{"formula": "4H-silicon carbide", "sg": "P6_3mc", "case": "uniaxial [0001] strain of +0.5%", "xc": "DFT-PBEsol", "remark": "without LO-TO splitting", "top zone-centre optical mode [1/cm]": 903, "lab value": "unstrained SiC (3-layer polytype, F-43m): highest zone-centre phonon 795 cm⁻¹ (Raman)"}